| Crystal | Symmetry | System | Functional | Remark | Result | measured |
|---|---|---|---|---|---|---|
| cubic CoSi | P213 | zirconium-on-cobalt substitution (ZrCo) | PBEsol + defect scattering theory | not checked against measurements; only the initial slope, as a whole at.% may add far less; may not be converged with the cell's size; it's magnetic in only some functionals | residual resistivity increase per at.% of defects, dilute limit 2830 μΩ cm per at.% | - |
| Zr-doped rutile TiO2 (1 Zr replacing Ti in 8 formula units) | - | coherent (110) epilayer on IrO2, Cm symmetry, axes referred to the ideal rutile cell, a ≤ b, monodomain, constant-strain response at 0 K | GGA-PBEsol | the same calculation in r2SCAN+rVV10 missed its lab check; a very soft mode makes the permittivity uncertain normal to the film; for one orientation of the dopants; the cell is polar, so this may be a frozen ferroelectric's response; its symmetry isn't settled; undoped rutile TiO2 comes out much too soft | lower bound on the mean static permittivity 180; through-thickness static relative permittivity 209; lower bound on the static permittivity along a 220; lower bound on the static permittivity along b 220; zero-frequency relative permittivity for E ∥ c 106 | - |
| CO(ad) → C(ad) + O(ad) on Ru(10-15) (CO precoverage: 8.9 nm⁻²) | - | 1.35 nm² surface supercell | harmonic transition-state theory on RPBE//rev-vdW-DF2 | the layer rearranges into a higher form than its reference, and a lower one may exist; the search may have missed a lower arrangement of the layer | 200 °C forward rate constant, log10(k/s⁻¹) 0.7; 300 °C forward rate constant, log10(k/s⁻¹) 2.8; 400 °C forward rate constant, log10(k/s⁻¹) 4.3; log₁₀(k_−1/s⁻¹), reverse step, per site with θ = 1 for each reacting adsorbate, T = 300 °C 2.8 | - |
| gas-phase reaction [Mo(OMe)5]2 → 2 Mo(OMe)5 | - | - | ωB97M(2)//PBE0-D3(BJ) | not checked against measurements; a ground state's spin is unsure | dissociation enthalpy (T = 298 K) 143.7 kJ/mol | - |
| OH⁻-induced Si–N bond scission at the Si(NH2)2-NH unit of the silicon nitride model ring Si(NH2)2NH(SiH2NH)2 in water | - | 3 extra explicit H2O, [etchant] = 1 M, associative pathway | ωB97M-V/C-PCM//B3LYP-D4 | this method missed its lab check; in ωB97M-V/SMD it lies below a neighboring minimum, so is no barrier from that side | TS3 free energy referenced to the free reactants (H transfer, 25 °C) 75.4 kJ/mol | - |
| alpha-Si3N4 | P31c | phosphorus-on-nitrogen substitution (PN), 6c Wyckoff site, 3 Si neighbors at an average of 1.73 Å, chemical potentials referenced to the elemental phases (Δμi = 0) | r2SCAN with HSE06 band edges | not converged with the cell's size; not checked against measurements | formation energy with the Fermi level at midgap 4.96 eV; defect charge state q (EF at midgap) 0.00 e | - |
| nitrided SiO2 film on the polar 4H-SiC surfaces | - | Si atom (bonded to 4 O at 1.60 to 1.63 Å; 4.6 Å from the defect's centre; 4.9 Å into the amorphous SiO2 from the interface at the Si face (0001) of 4H-SiC) at interstitial H (charge +1; 1.6 Å into the amorphous SiO2 from the interface at the Si face (0001) of 4H-SiC) in a stack | HSE | one small model of the interface | Si IAO charge (ground state) 1.83 e | - |
| HfZrO4 | Pc | N on O's site, polar orthorhombic phase, Hf and Zr in alternate (001) planes, charge +2, spin 1/2, on the O site with 2 Hf and 1 Zr at a mean 2.11 Å, about C1 symmetry, nucleus: Hf with 6 O at 1.99 to 2.29 Å and 1 N at 2.10 Å, 2.1 Å from the atom with the most spin | HSE | - | integrated spin magnetization in the atom's Voronoi volume 0.001 electrons; d-projected spin magnetization within the atom's PAW sphere -0.002 electrons | - |
| a-SiO2 slab with 4.1 surface OH per nm² | - | reaction O-H* + TiI4 → O-TiI3* + HI, 1.45 nm² periodic slab, gas held at 10 Pa | transition-state theory on rev-vdW-DF2//r2SCAN+rVV10 | this method missed its lab check on sticking probabilities; a lower path may exist; one patch of a glass that a learned potential made; the slab has a lower form | Arrhenius Ea of the reaction from the adsorbed state at 250 °C 0.20 eV; log10(k/s⁻¹) from the adsorbed state at 250 °C 10.4; decadic logarithm of the reverse reaction rate constant, k in s⁻¹, at 250 °C 6.9; log10 of the reaction probability per surface collision at 250 °C -3.2 | - |
| outward diffusion of O at the Al-terminated Al3Ta(110) surface | - | the most weakly bound atom of an adsorbed layer of 10.0 O atoms/nm² (7 per cell), with the others left on the surface, from its most stable site 2.15 to 5 Å deep to that up to 2.15 Å deep | BEEF-vdW + harmonic transition-state theory on rescaled rev-vdW-DF2 geometries and vibrations | not checked against measurements | lg(k/s⁻¹) at 200 °C 10.8; lg(k/s⁻¹) at 300 °C 11.2; lg(k/s⁻¹) at 400 °C 11.4 | - |
| hexagonal LaPt5 | P6/mmm | r²SCAN geometry | r2SCAN + SOC + Boltzmann transport with a constant mean free path | the same calculation in r2SCAN missed its lab check; so anisotropic that a polycrystal's value can lie far from the mean | Hall carrier concentration nH at 295 K (from the magnitude of the mean RH) 2.11 ×10²² cm⁻³; μH/λ at 295 K (mean free path λ in nm) 2.29 cm2/V·s | - |
| C2H6* → C2H5* + H* on Rh(211) | - | - | RPBE//rev-vdW-DF2 | - | transition-state energy referenced to the vapor-phase reactant 0.87 eV | - |
| gas-phase ligand-exchange reaction Co(CH2CHCH2)(CO)3 + Al(CH3)2Cl → CoCl(CO)3 + Al(CH2CHCH2)(CH3)2 | - | - | collision-limit rate theory on CCSD(T)//ωB97X-D3(BJ) | not checked against measurements; no saddle was found, and the real rate may be far lower; a large T1 diagnostic; needs a change of spin, so may be far slower | log10 of the upper limit to the high-pressure rate constant (cm³ molecule⁻¹ s⁻¹) for the triplet pathway at 100 °C -30.2; log10 of the upper limit to the high-pressure rate constant (cm³ molecule⁻¹ s⁻¹) for the triplet pathway at 200 °C -25.3; log10 of the upper limit to the high-pressure rate constant (cm³ molecule⁻¹ s⁻¹) for the triplet pathway at 300 °C -22.1; log10 of the upper limit to the high-pressure rate constant (cm³ molecule⁻¹ s⁻¹) for the triplet pathway at 400 °C -19.8 | - |
| gas-phase electron-impact dissociative ionization MoO2ClBr + e⁻ → O⁺ + MoOClBr + 2e⁻ | - | - | PBE0-D3(BJ)//ωB97X-D3(BJ) | not checked against measurements | 0 K thermochemical threshold energy 19.67 eV | - |
| ZrO2, polar orthorhombic Pca21 structure, O sublattice 3.12% vacant with no charge compensation | - | film orientation: (001), biaxial strain: -2%, cell: Zr32O62 | r2SCAN+rVV10 | - | calculated density 6.171 g/cm3; effective infrared-active mode frequency 329 cm^-1 | - |
| CH4 on the Al-precovered (12.8 atoms nm⁻²), Al/Ni-terminated NiAl(110) surface | - | 0.94 nm² surface supercell | rev-vdW-DF2 | - | adsorbate C–H bond length 1.10 Å | - |
| gaseous SiHBr2 | - | name: dibromosilyl radical | CCSD(T)//ωB97X-D3(BJ) | not checked against measurements | vertical ionisation energy (VIE) 8.62 eV; electron affinity at the fixed neutral geometry 1.69 eV; adiabatic electron affinity 2.58 eV; anion vertical detachment energy 3.28 eV | - |
| HfN | Fm-3m | - | r²SCAN | - | lattice constant a 4.526 Å | a = 4.525 Å |
| cubic Nb2F5 | Im-3m | - | rev-vdW-DF2 | has imaginary modes; open d shells are described poorly without a U | ω_max (no LO–TO splitting) 571 cm^-1; zero-point vibrational energy (ZPVE) 0.054 eV/atom; vibrational entropy S_vib(298 K), per mol f.u. 156.9 J/(mol K) | - |
| otherwise hydrogen-terminated 4H-SiC(0001) surface with steps one bilayer high | - | reaction SiF4(g) → SiF3* + F* (dissociative adsorption; SiF3 goes to the C atom and F to the Si atom) at an atom of a step's edge and a top atom bonded to it (bare C and bare Si), surface cell area 2.62 nm² | transition-state theory on r2SCAN+rVV10 | this method missed its lab check on barriers | log₁₀ of the rate of crossing the barrier from the gas, per free site, in s⁻¹, at p = 1 Torr and T = 1100 °C 2.8; log₁₀ of the rate of crossing the barrier from the gas, per free site, in s⁻¹, at p = 1 Torr and T = 1350 °C 2.8; log₁₀ of the rate of crossing the barrier from the gas, per free site, in s⁻¹, at p = 1 Torr and T = 1600 °C 2.8 | - |
| gas-phase reaction SnF4 → SnF3 + F | - | - | a collision-limit estimate on CCSD(T)//PBE0-D3(BJ) | not checked against measurements | log10 of the upper-bound first-order rate constant (s⁻¹) in the high-pressure limit at 200 °C -31.8; log10 of the upper-bound first-order rate constant (s⁻¹) in the high-pressure limit at 300 °C -23.2; log10 of the upper-bound first-order rate constant (s⁻¹) in the high-pressure limit at 400 °C -17.1 | - |
| single Nb atom on freestanding pristine hexagonal bilayer SiO2 | - | - | RPBE on r2SCAN+rVV10 geometries | not checked against measurements | permeation barrier across the sheet, referenced to the landing site 1.18 eV; ΔE‡ for passage through the sheet from the most stable site 1.85 eV | - |
| gas-phase dissociative ionization e⁻ + ZnMe(NHtBu) → ZnMe⁺ + NHtBu + 2 e⁻ | - | - | r2SCAN-D4//ωB97X-D3(BJ) | not checked against measurements | 0 K thermochemical threshold energy 10.62 eV | - |
| gaseous Si(vinyl)F | - | name: fluoro(vinyl)silicon | PBE0-D3(BJ)//ωB97X-D3(BJ) | not checked against measurements | vertical ionisation energy (VIE) 8.93 eV; adiabatic IP 8.57 eV; electron affinity at the fixed neutral geometry 0.62 eV; adiabatic electron affinity 0.89 eV; anion vertical detachment energy 1.01 eV | - |